Computed values

PBEsol gives Co1 Fe1 (P-6m2) (uniaxial strain ε = +2% along [0001]) (remark: doubtful) a D(E) averaged from about 0.2 eV below to about 0.2 eV above E_F of 1.772 states/eV per atom, a Fermi velocity averaged over the Fermi surface of 2.561 10⁵ m/s, a strain energy of 6.304 meV atom⁻¹ and an axial stress under uniaxial loading (tensile positive) of 9.835 GPa. PBE predicts that rhombohedral bismuth (under an applied pressure of 6 GPa) has a lowest zone-center optical phonon frequency (negative if imaginary) of 58.91 cm-1. LDA predicts that As5 Ga5 In1 Sb1 (P3m1) (under biaxial strain of +2.4% in the (0001) plane) has a strain energy of 11.42 meV atom⁻¹ and an average in-plane stress (tensile positive) of 3.185 GPa. SevenNet-0 (machine-learned potential) gives Ti3Ni3Al2 (Pm) a cell volume per atom of 13.6 A^3/atom. r2SCAN predicts that fluorite-type PtGa2 (Fm-3m) has an a of 5.935 Å, a crystallographic density D_x of 10.63 g/cm3 and an avg. NN distance r_NN of 2.570 Å. In the lab, it shows a = 5.911 Å (fluorite). PBEsol gives Fe1 Pd1 (Pm-3m) (remark: not the ground state) a crystallographic density D_x of 9.990 g/cm3, an avg. NN distance r_NN of 2.597 Å, an a of 2.999 Å and an average distance from the Pd site to its 8 nearest neighbors of 2.597 Å. r2SCAN gives CuP2 (P21/c) (remark: without LO-TO splitting) a highest optical phonon frequency at Γ of 492 cm-1. Measurements on CuP2 (monoclinic, P21/c) find a highest zone-centre phonon of 496 cm⁻¹ (film, 300 K, Raman). PBE gives HfZr2SiO8 (Pmm2) a calculated E_g of 1.76 eV. PBE gives Sc3Ga2N5 (R-3m) a reciprocal of the direction-averaged inverse hole effective mass of 0.638 m0. PBEsol predicts that B2 LuIr (Pm-3m) (under biaxial strain of +0.5% in the (001) plane) has a strain energy of 0.608 meV atom⁻¹ and an average in-plane stress (tensile positive) of 1.252 GPa. LDA gives Cu1 O7 Zn6 (R3m) (remark: doubtful) a D(E) averaged from about 0.4 eV below to about 0.4 eV above E_F of 0.202 states/eV per atom. PBEsol gives MgZnO2 (R-3m) (+2% uniaxial strain along [0001]) a static dielectric constant ε_0 of 17.4.